Computed values

formula, symmetry, case, theory, result, experiment
SrCa2(O2)3, "C2/c, #15", -, HSE06, calculated band gap 5.11 eV, -
CuMgTiNbO6, R-3, "(0001) surface, on: cation", r²SCAN+U, adsorption energy for H2O bound to a cationic metal or metalloid centre -0.54 eV; adsorption energy for NH3 bound to a cationic metal or metalloid centre -0.90 eV; relative energy of adsorption ΔEad(H2O) − ΔEad(NH3) at a surface metal or metalloid ion 0.36 eV, -
CaTi2O4, Cmcm, (131) surface, r2SCAN, surface energy per unit area 1.19 J/m2, -
(10-1) Te7O6F30 surface, "P-1, #2", -, r²SCAN+rVV10, surface energy per unit area 0.15 J/m2, -
FeAl, "R-3m, #166", -, r2SCAN, V/N 13.2 Å3/atom, FeAl (Pm-3m): volume = 12.32 Å³/atom (diffraction)
TlPa3O8, "P63/mmc, #194", -, r²SCAN+rVV10, elastic shear modulus 50 GPa; Young modulus 131 GPa, -
Hf9V11Si10, "P4, #75", -, r2SCAN, bulk modulus B0 173 GPa, -
NaHfTi2N4, P3m1, -, r2SCAN, magnetization M 0.00 μ_B/atom, -
Hg3AsSCl, P3m1, -, r²SCAN+rVV10, formation energy from the elements -0.26 eV atom⁻¹, -
Tm2RuAl, "P4/mmm, #123", -, r2SCAN, formation energy from the elements -0.55 eV atom⁻¹, -
Heusler Cu2ZrAl, -, -, r2SCAN, crystallographic density Dx 6.82 g/cm3; formation energy with respect to competing phases 7 meV/atom; atomization energy per atom 4.66 eV atom⁻¹; density of states at the Fermi energy 0.30 per eV per atom, -
LaB7C3N4, "P63/m, #176", -, HSE06, calculated minimum direct band gap 1.90 eV; calculated band gap with SOC 1.90 eV, -
MgBeO2, "I-42d, #122", -, r2SCAN, V/N 9.0 Å3/atom, -
CsKC14Bi6, "P6, #168", -, r²SCAN+rVV10, magnetization M 0.00 μ_B/atom, -
Mn6Sn2B, P-62m, -, r2SCAN, formation energy from the elements -0.04 eV atom⁻¹, -
Th4TiN5, Pmmn, -, r2SCAN, V/N 16.0 Å3/atom, -